Simulation summary

Ga3InP3As [Amm2, #38], under uniaxial strain of +1% in the [001] direction, other dimensions fixed by HSE06 => calculated VBM–CBM gap 1.63 eV
NbBSe [R-3m] by r2SCAN+D3(BJ) (remark: without LO-TO splitting) => highest Γ-point phonon frequency 667 cm^-1
MnCrNb2 [Fm-3m, #225] by LDA => lowest ω_opt(Γ) (< 0 if imaginary) 241.8 cm^-1
MgBa2O2I2 [I4/mmm, #139] by LAK => V/N 27.2 Å3/atom
In2CdAu9 [P-3m1, #164] by PBEsol (remark: without LO-TO splitting) => highest Γ-point phonon frequency 143 cm^-1
orthorhombic ZnSiN2 [Pna2_1, #33], (001) plane strained biaxially by -0.5% by r2SCAN+D3(BJ) => V/N 10.1 Å3/atom
Ti2SSeTe2 [P3m1, #156] by HSEsol => average DOS within approximately ±0.2 eV of the Fermi level 0.265 states/eV per atom
Cd3ZnS3Se [Pm] by r2SCAN => conduction-band effective mass 0.15 m_e
Cs2SbOF5 [I4mm, #107] by MS-PBEl => E_f -2.39 eV/atom
V3Zn6AlGa2 [C2/m] by PBEsol => average DOS within approximately ±0.4 eV of the Fermi level 0.409 states/eV per atom, isotropic shear modulus μ (Hill approximation) 86.27 GPa, Young's modulus (Voigt–Reuss–Hill average) 213.6 GPa, max. Γ phonon freq. (computed cell) 354.8 cm^-1, E_mix (ref. VZn2Ga and VZn2Al, both P4/mmm) 0.686 meV atom⁻¹, ν_H 0.238
Zn5MgS4Se2 [P3m1, #156] by PBEsol => conduction-band effective mass 0.15 m_e
Cu3PSe4 [P-43m] by r2SCAN => cell parameter a 5.476 angstrom, crystal density 5.436 g/cm3, avg. NN distance r_NN 2.350 angstrom
La3P2S [Immm, #71] by r2SCAN => V/N 27.1 Å3/atom
PtHfSSe3 [P3m1, #156] by HSE06+D3(BJ) => calculated minimum direct band gap 1.712 eV
Be4S3O [P-43m, #215] by r2SCAN => static dielectric constant κ 8.5
HfHgF6 [R-3, #148] by HSE06+BSE => binding energy of the lowest Q = 0 exciton 3.146 eV, E_opt (first bright exciton) 5.111 eV, refractive index at λ = 589 nm from the Bethe–Salpeter equation 1.533
Zn2Mg4GeO8 [I4/mmm, #139] by r2SCAN => crystal density 4.757 g/cm3, avg. NN distance r_NN 2.013 angstrom, cell parameter a 5.963 angstrom, c-axis length 8.415 angstrom, mean interatomic distance between magnesium and its 6 nearest neighbouring atoms 2.113 angstrom, mean interatomic distance between zinc and its 6 nearest neighbouring atoms 2.113 angstrom
Ge5Si3 [R3m, #160], under uniaxial strain of +2.4% in the [11-20] direction, other dimensions fixed by PBEsol => lowest ω_opt(Γ) (< 0 if imaginary) 56.61 cm^-1
RuNiPd8V2 [C2/m, #12] by HSE06 => average DOS within approximately ±0.4 eV of the Fermi level 0.694 states/eV per atom
β-TeO3, (0001) plane strained biaxially by -3% by PBEsol (remark: doubtful: two programs disagree under PBEsol) => V/N 11.2 Å3/atom; vs measured: unstrained TeO3 (R-3c): volume 11.35 Å³/atom (diffraction)
NbW2Ta [C2/m, #12], at the lattice parameters of TaW2Mo by HSE06 => average DOS within approximately ±0.2 eV of the Fermi level 0.640 states/eV per atom, ⟨v_F⟩ 7.004 10⁵ m/s
HgAu2GeTe4 [I-42m, #121], uniaxially strained by -0.5% along [100] by PET-MAD-S 1.6 (machine-learned potential) (remark: without LO-TO splitting) => highest Γ-point phonon frequency 201 cm^-1
Mg2Rb2PSb [P4mm, #99] by PET-OMat-S (machine-learned potential) => incompressibility 21 GPa
ZnAgCd [P-6m2, #187] by HSE06 (remark: without LO-TO splitting) => highest Γ-point phonon frequency 159 cm^-1
BaZnNiGa [R3m] by HSE06 (remark: without LO-TO splitting) => highest Γ-point phonon frequency 216 cm^-1
Sn5Ge4Si [Imm2, #44], under 6 GPa pressure by BLYP => average DOS within approximately ±0.2 eV of the Fermi level 0.083 states/eV per atom
BiSc4Sb3S4 [I4mm, #107] by OFR2 => calculated VBM–CBM gap 0.00 eV
Nb3Au [Pm-3n] by r2SCAN => V/N 17.7 Å3/atom; vs measured: volume 17.56 Å³/atom (diffraction)
NbRu3N4 [Pm-3m, #221] by r2SCAN (remark: doubtful) => V/N 10.1 Å3/atom
ZrTe2 [P6_3mc, #186], at the lattice parameters of TiTe2 by rVV10 => lowest ω_opt(Γ) (< 0 if imaginary) 27.68 cm^-1
Ag2Rh [I4/mmm, #139] by HSEsol => V/N 15.7 Å3/atom
AlGaCu2OSe3 [P1, #1] by LDA (remark: doubtful: the gap is so narrow that the bands may be crossed or inverted) => calculated minimum direct band gap 0.094 eV